Computed values

Hf2N (P42/mnm); LDA; density of states within about 0.2 eV of the Fermi energy 0.433 states/eV per atom
NbWS<sub>4</sub> (P-6m2); LDA; density of states within about 0.2 eV of the Fermi energy 0.425 states/eV per atom
TiVC2 (R-3m); r2SCAN+rVV10; density of states within about 0.2 eV of the Fermi energy 0.392 states/eV per atom
GaLiTe<sub>2</sub> (R3m); PBEsol (remark: doubtful); density of states within about 0.2 eV of the Fermi energy 0.049 states/eV per atom
Mn<sub>2</sub>SrAs<sub>2</sub> (P-3m1); PBEsol (remark: not the ground state); density of states within about 0.2 eV of the Fermi energy 0.726 states/eV per atom; largest atomic spin magnetic moment 2.287 Bohr magnetons [lab value: Mn2SrAs2 (trigonal CaAl2Si2-type, P-3m1): ordered moment 3.6 μB (for Mn, neutron diffraction)]
PtCoNi2Ge2Si2 (Pm), -1.5% biaxial strain in the (010) plane, other dimensions held; PBE; density of states within about 0.2 eV of the Fermi energy 0.303 states/eV per atom; strain energy 6.653 meV per atom; direction-averaged in-plane stress σ<sub>ip</sub> (positive for tension) -5.458 GPa
Hg<sub>2</sub>B (P4<sub>2</sub>/mnm); SCAN; density of states within about 0.2 eV of the Fermi energy 0.331 states/eV per atom
Zr<sub>2</sub>Ag (I4/mmm); LDA; density of states within about 0.2 eV of the Fermi energy 0.658 states/eV per atom